DFT results

Task: estimate the PBEsol result for D019 MoCo<sub>3</sub> (-0.5% (0001) biaxial strain).
Answer: density of electronic states g(E) within roughly 0.2 eV on either side of the Fermi level 0.842 states/eV per atom, spin polarisation in the vicinity of the Fermi level 1.47 %, largest on-site spin moment 0.312 μB, total energy per atom referenced to zero strain 1.094 meV/atom and half-trace of the in-plane stress tensor (compression negative) -3.049 GPa

Q: What does PBEsol give for tetragonal TaV<sub>6</sub> (space group I4/mmm)?
A: The atomic volume is 14 A^3/atom.

Q: What does HSE06 give for epsilon-In<sub>2</sub>S<sub>3</sub> (-0.75% uniaxial strain parallel to [0001])?
A: The computed electronic band gap is 1.5 eV.
Experiment gives unstrained In2S3 (β, I41/amd) a band gap of 2.1 eV (indirect).

Task: estimate the LDA result for LaRuSnSi (space group P21/m).
Answer: density of electronic states g(E) within roughly 0.2 eV on either side of the Fermi level 0.389 states/eV per atom

Q: What does HSE06+D3 give for monoclinic C<sub>20</sub>H<sub>14</sub>S<sub>2</sub> (space group P2<sub>1</sub>/c) (1 GPa)?
A: The computed minimum direct energy gap is 1.716 eV.

Q: What does r²SCAN give for monoclinic MgV<sub>5</sub>O<sub>12</sub> (space group C2) (+2% uniaxial strain parallel to [100])?
A: The atomic volume is 13 A^3/atom.

Task: estimate the SevenNet-l3i5 (machine-learned potential) result for monoclinic CaTiP₂O₈ (space group C2/m, #12) (+2.4% biaxial strain in the (100) plane).
Answer: atomic volume 13 A^3/atom

Task: estimate the PBEsol result for a sheet of In2TeSe.
Answer: computed minimum direct energy gap 1.128 eV

Q: What does PBEsol give for ZrTa3Si3Ge (space group Pm)?
A: The atomic volume is 16 A^3/atom.

Q: What does PBEsol+SOC give for NaYO2 (space group R-3m)?
A: The computed minimum direct energy gap is 4.345 eV.

Q: What does optPBE-vdW give for ScSeCl (space group Pmmn) (on the lattice of ScSCl)?
A: The G<sub>H</sub> is 21.80 GPa, the aggregate Young's modulus Y (VRH) is 55.96 GPa and the Voigt-Reuss-Hill Poisson ratio ν<sub>VRH</sub> is 0.284.

Task: estimate the HSE06 result for orthorhombic BaSrMg<sub>2</sub>In<sub>6</sub> (space group C222) (-3% (001) biaxial strain).
Answer: computed electronic band gap 0.0 eV

Q: What does LDA give for monoclinic CdGeI<sub>4</sub> (space group C2/m) (4 GPa)?
A: The computed minimum direct energy gap is 1.936 eV.

Q: What does PBEsol give for InBi (space group P4/mmm) (at 1 GPa) (remark: doubtful)?
A: The average band velocity magnitude at E<sub>F</sub> is 8.778 10⁵ m/s.

Q: What does r²SCAN give for monoclinic YNiIn (space group C2/m)?
A: The avg. NN distance at the Ni site (9 neighbors) is 2.726 Å.

Task: estimate the PBEsol result for Ti3Mo (space group Imma).
Answer: atomic volume 16 A^3/atom

Q: What does AM05 give for Cs3ReO4 (space group Imm2)?
A: The harmonic average of the effective mass of holes over crystal directions is 2.925 m_e.

Task: estimate the PBEsol result for monoclinic Cd<sub>3</sub>Sn<sub>3</sub>Se<sub>5</sub>Te (space group C2/m).
Answer: density of electronic states g(E) within roughly 0.4 eV on either side of the Fermi level 0.204 states/eV per atom

Q: What does GAM give for monoclinic Ag<sub>2</sub>CdSiSSe<sub>3</sub> (space group Cm)?
A: The bulk modulus B<sub>0</sub> is 40 GPa.

Task: estimate the r²SCAN result for CaCuZn2Se4 (space group I-42m) (+1.2% uniaxial strain along [110]).
Answer: length of lattice vector a 5.788 Å, unit-cell parameter c 11.93 Å, mass density 4.573 g cm⁻³, ⟨d<sub>NN</sub>⟩ 2.477 Å, shortest Cu–X distance (X in the first shell) 2.411 Å and distance from copper to the furthest atom in its first coordination sphere 2.418 Å

Q: What does HSE06 give for Sr2Ni3 (space group P-3m1)?
A: The atomic volume is 25 A^3/atom.

Task: estimate the r²SCAN result for tetragonal AuAlTiSe<sub>4</sub> (space group I-4).
Answer: onset energy of strong light absorption (abs. coeff. 10/μm) 1.562 eV, optical reflectance for 589 nm light 38.22 %, n(589 nm) 3.469, absorption index k at 589 nm 1.577, n(193 nm) 1.891 and absorption index k at 193 nm 1.438

Task: estimate the HSE06 result for monoclinic Ti<sub>5</sub>Mo<sub>3</sub>C<sub>2</sub>N<sub>2</sub> (space group C2) (shear strain of +6.75% between the [100] and [010] directions).
Answer: density of electronic states g(E) within roughly 0.4 eV on either side of the Fermi level 0.370 states/eV per atom

Task: estimate the r²SCAN result for tetragonal Ba<sub>3</sub>W<sub>2</sub>N<sub>6</sub> (space group I4/mmm).
Answer: mass density 7.813 g cm⁻³, ⟨d<sub>NN</sub>⟩ 2.179 Å, length of lattice vector a 4.029 Å, unit-cell parameter c 22.62 Å and average distance from the Ba site to its first coordination shell 2.845 Å

Task: estimate the PET-MAD-S 1.6 (machine-learned potential) result for orthorhombic Mn<sub>2</sub>B (space group Fddd).
Answer: atomic volume 9 A^3/atom
In experiments on Mn2B (I4/mcm), the volume is 9.29 Å³/atom (diffraction).

Q: What does PBEsol give for orthorhombic Mg<sub>2</sub>ScSbN<sub>4</sub> (space group Pmn2<sub>1</sub>)?
A: The harmonic average of the effective mass of holes over crystal directions is 1.758 m_e.

Q: What does rVV10 give for monoclinic MnGeSe<sub>4</sub> (space group C2/m)?
A: The formation energy per atom is -0.3 eV per atom.

Task: estimate the LDA result for monoclinic C<sub>14</sub>H<sub>20</sub>CuF<sub>12</sub>N<sub>2</sub>O<sub>2</sub> (space group P2/c) (1.5 GPa).
Answer: atomic volume 8 A^3/atom
When C14H20CuF12N2O2 (P2/c) at ambient pressure is measured, the volume is 10.31 Å³/atom (295 K, diffraction).

Q: What does rev-vdW-DF2 give for SnW2O8 (space group P-3m1)?
A: The formation energy per atom is -2.0 eV per atom.

Task: estimate the r2SCAN+rVV10 result for orthorhombic IrCo<sub>6</sub>Ti<sub>5</sub> (space group Cmmm) (remark: doubtful: it includes the strain energy of another functional's geometry).
Answer: formation energy per atom -0.3 eV per atom

Q: What does r2SCANh give for orthorhombic LiMnO<sub>4</sub> (space group Cmcm)?
A: The onset energy of strong light absorption (abs. coeff. 10/μm) is 2.806 eV, the optical reflectance for 589 nm light is 20.23 %, the n(589 nm) is 2.635, the absorption index k at 589 nm is 0.000, the n(193 nm) is 1.913 and the absorption index k at 193 nm is 1.185.

Q: What does PBEsol give for filled skutterudite LaOs<sub>4</sub>As<sub>12</sub>?
A: The density of electronic states g(E) within roughly 0.4 eV on either side of the Fermi level is 0.568 states/eV per atom.